Task: estimate the DFT-HSE06 result for Br5KRu (#2).
Answer: theoretical E_gap 1.3 eV

Experiment gives CuSCN (beta, hexagonal (rhombohedral), R3m) a band gap of 3.6 eV (powder, UV-visible absorption).
Task: estimate the G₀W₀@r2SCAN, plus r2SCAN's shift by spin-orbit coupling result for copper(I) thiocyanate (#61) (on the r2SCAN structure).
Answer: theoretical E_gap 4.0 eV

Q: What does GW (G₀W₀@r2SCAN) give for AgZnF3 (Pm-3m)?
A: The theoretical E_gap is 5.5 eV.

In experiments on CoP2 (P21/c), the band gap is 0.34 eV (powder, temperature dependence of resistivity).
Task: estimate the G₀W₀@HSE06 result for cobalt diphosphide (#14) (on the r2SCAN structure).
Answer: theoretical E_gap 0.9 eV